DFT results

Cu₂ZnSiS₂Te₂ (space group Fmm2); HSE06; calculated bandgap 0.99 eV
Si₂C (space group P2/m), neutral C monovacancy (next to 1 C), Si-rich environment, 24 atoms per supercell; AM05 (remark: doubtful: it includes the strain energy of another functional's geometry); formation energy 2.75 eV
In3Ga4P3As4 (space group Cm), Si substituting for P (site 2 of 3), 1 in 9; r2SCAN; cell length a 7.043 Å; unit-cell edge length b 4.066 Å; length of lattice vector c 23.67 Å; average distance from the dopant site to its 4 nearest neighbors 2.479 Å; lattice volume change on a per-atom basis 0.240 %
NiCuAl₃ (space group R3m); mBEEF (remark: doubtful: it includes the strain energy of another functional's geometry); ΔHf -0.28 eV per atom
TiIrCuAl (space group F4̄3m); PBEsol; bulk modulus 195 GPa
Hg₃InGa₂Te₃I₃ (space group P31m); SCAN+rVV10; conduction-band effective mass 0.12 m₀
Ti2Pt2InSb (space group I-42d); MS0; ΔHf -0.93 eV per atom
(112̄0)-oriented ordered AlP₀.₅As₀.₅ surface (space group P6̄m2), 10.9 Å thick; LDA (remark: doubtful: it includes the strain energy of another functional's geometry); surface energy γ 1.07 J m-2
LaYIr2P2O2 (space group P4mm), S substituting for P (site 1 of 2), 1 in 8; r2SCAN; ΔE_sub 0.81 eV
(100)-oriented ordered Sr₀.₅Ca₀.₅Te₂ surface (space group P4/nbm), 10.3 Å thick; sX-LDA; CBM depth below vacuum 4.01 eV
Sc8Si3Te4Se (space group R-3m), neutral Sc vacancy (next to 1 Se, 2 Si and 3 Te), 32-atom cell, from the pure elements; r2SCAN; formation energy 2.94 eV
NaH₃PNO₃ (space group P6₃); HSE06; calculated widest gap in the density of states around EF 7.013 eV; calculated gap between the highest occupied and lowest unoccupied levels 7.013 eV
LiBaAs (space group P6̄m2); LDA; calculated widest gap in the density of states around EF 0.473 eV; calculated gap between the highest occupied and lowest unoccupied levels 0.473 eV
Au₄InSn₂ (space group Pbam), Hg substitutional on In, 1-in-4 replacement; v2-sregTM (remark: doubtful); DOS within ~0.4 eV of EF 0.308 states/eV per atom
NbSnSe₄ (space group C2/m); rev-vdW-DF2; V/N 24.5 Å³/atom
(110)-oriented Ir₃Se₂Te₄ surface (space group C2/m), 11.6 Å thick; LDA; electron work function 5.06 eV
BaPdGe₂ (space group R3̄m); OFR2 (remark: doubtful: it includes the strain energy of another functional's geometry); ΔHf -0.65 eV per atom
W₃P (space group C2), As substitutional on P, 1-in-8 replacement; PBEsol; DOS within ~0.4 eV of EF 0.601 states/eV per atom
BaSrPd₂P₂ (space group P3̄m1), As substitutional on P, 1-in-8 replacement; MACE-MPA-0 (machine-learned potential); ΔE_sub 0.05 eV
CaNiAl (space group Pbcm), (010) surface, 15.0 Å film; vdW-DF2 (remark: doubtful: it includes the strain energy of another functional's geometry); surface energy γ 1.03 J m-2
(112̄0)-oriented InCrO₂ surface (space group R3̄m), 7.5 Å thick; HSE06 (remark: doubtful: it includes the strain energy of another functional's geometry); surface energy γ 1.66 J m-2
(001)-oriented ZrCrB surface (space group P4/nmm), 20.1 Å thick; LDA (VWN) (remark: doubtful: it includes the strain energy of another functional's geometry); surface energy γ 2.04 J m-2
Na₃TaS₄ (space group I4̄2m), vanadium substitutional on Ta, 1-in-5 replacement; r2SCAN+rVV10; calculated widest gap in the density of states around EF 2.277 eV; calculated gap between the highest occupied and lowest unoccupied levels 2.277 eV
LiIn₅S₄Se₄ (space group P4̄2m); PBEsol0; calculated bandgap 2.65 eV
Ga3AlP2As2 (space group Amm2), neutral P vacancy (next to 4 Ga), 32-atom cell, from the pure elements; HSE06 (remark: doubtful: it includes the strain energy of another functional's geometry); formation energy 3.93 eV
Sn2O3 (space group C2/m); rVV10; calculated bandgap 0.86 eV
LiSnBr₃, neutral Li monovacancy in a sheet, supercell size: 20 atoms; HSE03 (remark: doubtful); IP 6.19 eV
Cs₂MnBr₆ (space group Fm3̄m); MACE-MPA-0 (machine-learned potential); Voigt–Reuss–Hill shear modulus 4.68 GPa; aggregate Young's modulus Y (VRH) 11.47 GPa; second-order elastic constant C11 12.49 GPa; second-order elastic constant C12 4.14 GPa; second-order elastic constant C44 5.06 GPa; isotropic Poisson ratio (VRH) 0.224
K₂SCl₆ (space group Fm3̄m), neutral antisite Cl on the S sublattice, vs. pure elements, 36 atoms/cell; LDA (remark: doubtful: it includes the strain energy of another functional's geometry); formation energy 2.91 eV
Cs₄MgAs₂ (space group R3̄m); GW (G0W0@r2SCAN); calculated bandgap 1.32 eV
Zr₂In₃ (space group P4/m); PET-OMat-S (machine-learned potential); Voigt–Reuss–Hill shear modulus 48.56 GPa; aggregate Young's modulus Y (VRH) 122.0 GPa; second-order elastic constant C11 140.7 GPa; second-order elastic constant C12 47.87 GPa; second-order elastic constant C13 63.10 GPa; second-order elastic constant C33 122.1 GPa
Ir₂Zn₂B (space group P4/mbm); r2SCAN; V/N 13.3 Å³/atom [measured: Ir2Zn2B (Cmcm): volume = 12.73 Å³/atom (diffraction)]